Benchmark for C12H12CdI2N6 (P-1)

Volume
- calculated, r2SCAN+rVV10: 11.84 Å³/atom
- experiment: 12.37 Å³/atom (296 K, diffraction)